First-principles data

## TaNb₂ (Cmmm)
PET-MAD-S 1.6 (machine-learned potential) results
volume: 18.2 A^3/atom

## NbTiGe (P6̄2m)
DFT-PBEsol results
remark: without LO-TO splitting
maximum zone-center phonon frequency (no LO-TO splitting): 346 1/cm

## Ag₃AsSe₄ (P4̄3m)
DFT-PBEsol results
lowest zone-centre optic mode frequency (negative when imaginary): 14.36 1/cm

## Y2Te3 (Fddd)
SOGGA11 results
volume: 36.7 A^3/atom

## CaMnCoP₂ (I4̄m2)
DFT-PBEsol results
volume: 14.0 A^3/atom

## Ga₂BAs₃ (I4̄m2), -1.5% biaxial strain in the (001) plane
DFT-HSE06 results
computed E_g: 1.36 eV

## BiSbTe₅ (Cm)
HSE06+D3(BJ) results
remark: doubtful: it includes the strain energy of another functional's geometry
energy of mixing ΔE_mix (reference states: Sb₂Te₅ and Bi₂Te₅, both in space group C2/m): 1.811 meV/atom

## WB₄ (P6₃/mmc)
DFT-r2SCAN results
density of states N(E) averaged over approximately E_F ± 0.2 eV: 0.098 states/eV per atom

## Cu₂HfS₃ (C2/m)
PET-OMAD-S (machine-learned potential) results
ΔE_f: -0.92 eV per atom

## Sc₂V₂O₇ (C2/m)
DFT-PBEsol results
ΔE_f: -2.98 eV per atom

## LaYS2 (R3m)
DFT-PBEsol results
θ_D from elastic constants: 358.7 K

## Li₂CdI₄ (P4̄2m)
DFT (LDA) results
lowest zone-centre optic mode frequency (negative when imaginary): 38.00 1/cm
orientationally averaged electronic relative permittivity ε_r,∞: 4.178
static refractive index n(0) averaged over directions: 2.044
linear birefringence (e-ray index minus o-ray index): -0.018

## CaAg₃Ga₂ (Cmmm), -2% biaxial strain in the (001) plane
rev-vdW-DF2 results
volume: 19.3 A^3/atom

## In₄AlN₂As₃ (R3m)
r2SCAN+SOC results
density of states N(E) averaged over approximately E_F ± 0.2 eV: 0.108 states/eV per atom

## La₃Zn₂Ge (P4/mmm)
SCAN results
density of states N(E) averaged over approximately E_F ± 0.2 eV: 0.960 states/eV per atom

## Z-phase TaCrN (P4/nmm), -0.5% biaxial strain in the (100) plane
r2SCAN+SOC results
volume: 10.9 A^3/atom

## Ge₃Si (R3m)
GFN1-xTB (tight binding) results
volume: 23.7 A^3/atom

## zinc-blende BN, +0.75% shear strain between [110] and [001]
DFT-HSE06 results
computed min. direct gap: 10.39 eV
experiment: BN (hexagonal (h-BN), P63/mmc): smallest direct gap = 6.4 eV (film, 300 K, photocurrent spectroscopy)

## Ni₃In (I4/mmm)
DFT-r2SCAN results
bulk resistivity × MFP, basal plane: 11.68 10⁻¹⁶ Ω m²
out-of-plane (c-axis) ρλ product: 7.019 10⁻¹⁶ Ω m²

## Mg₂NH (R3̄m)
PET-OMAD-S (machine-learned potential) results
ΔE_f: -0.59 eV per atom

## La₂GaAl₂Ge (P6̄m2)
SevenNet-0 (machine-learned potential) results
remark: without LO-TO splitting
maximum zone-center phonon frequency (no LO-TO splitting): 298 1/cm

## WMo₅N₃ (P3m1)
DFT-r2SCAN results
volume: 12.0 A^3/atom

## Zr₂SnS₅Se (P3m1), at 3 GPa
rVV10 results
volume: 22.1 A^3/atom

## Rb₂CdF₂I₂ (I4/mmm), -0.5% biaxial strain in the (001) plane
SOGGA results
lowest zone-centre optic mode frequency (negative when imaginary): 36.15 1/cm
orientationally averaged electronic relative permittivity ε_r,∞: 3.456
static refractive index n(0) averaged over directions: 1.859
linear birefringence (e-ray index minus o-ray index): 0.150

## Be₂SnZn₂Te₅ (Imm2)
DFT-PBEsol results
effective mass of electrons: 0.51 mₑ

## Ta3WCo2 (Fmm2), -0.75% biaxial strain in the (001) plane
EAM (force field) results
volume: 15.2 A^3/atom

## Sr₂TaNbF₁₄ (Pm), +0.75% biaxial strain in the (001) plane
DFT-PBEsol results
lowest zone-centre optic mode frequency (negative when imaginary): 54.04 1/cm
orientationally averaged electronic relative permittivity ε_r,∞: 2.547
static refractive index n(0) averaged over directions: 1.596

## MgZn3S4 (P-4m2)
DFT-r2SCAN results
remark: without LO-TO splitting
maximum zone-center phonon frequency (no LO-TO splitting): 404 1/cm

## rock-salt NaCl (Fm3̄m), +1.6% biaxial strain in the (110) plane
DFT (LDA) results
computed E_g: 5.04 eV
experiment: unstrained NaCl (Fm-3m): band gap = 9.0 eV

## K3In2Br5 (I4/mmm), +1.12% shear strain between [110] and [001]
CAM-B3LYP results
lowest zone-centre optic mode frequency (negative when imaginary): 18.20 1/cm

## Al4P3As (Amm2)
mBJ results
effective mass of electrons: 0.35 mₑ

## VAl (Cmmm)
DFT-HSE06 results
density of states N(E) averaged over approximately E_F ± 0.2 eV: 0.348 states/eV per atom
average electron speed at the Fermi level: 5.501 10⁵ m/s